DFT results

RuMo in P-6m2, no. 187 | PBE | volume 15 Å3/atom
Hf8C3N3 in Cm, no. 8, Cm configuration, 67% heteroatomic pairs | r2SCAN | volume 14 Å3/atom
cubic PbHfO3 in Pm-3m | PBE | volume 14 Å3/atom; vs measured: PbHfO3 (Pbam): volume = 14.10 Å³/atom (100 K, diffraction)
WNbHfC3 in P3m1, no. 156 | PBEsol | volume 11 Å3/atom
Sn2Pb2SeSTe2 in Pm, no. 6, -1% (001) biaxial strain | PET-OMAD-S (machine-learned potential) | volume 29 Å3/atom
ordered SnS1.75Se0.25 in R3m, no. 160 | LDA | volume 23 Å3/atom
VTiHfN3 in P3m1, no. 156 | PBE (remark: doubtful) | volume 10 Å3/atom
Mn2Au in I4/mmm | PBEsol (remark: not the ground state) | volume 14 Å3/atom; vs measured: volume = 15.76 Å³/atom (diffraction)